Computed values

crystal, symmetry, case, functional, cell volume per atom [A^3/atom], experimental value
Li-La-Bi compound Li₃LaBi₂, "P3̄m1, #164", "(0001) biaxial strain, ε = -2%", PBEsol, 23.0, "unstrained Li3LaBi2 (P-3m1): volume 24.06 Å³/atom (200 K, diffraction)"
silver copper bromide (AgCu₂Br₃), "I4̄m2, #119", -, GFN1-xTB (tight binding), 26.7, -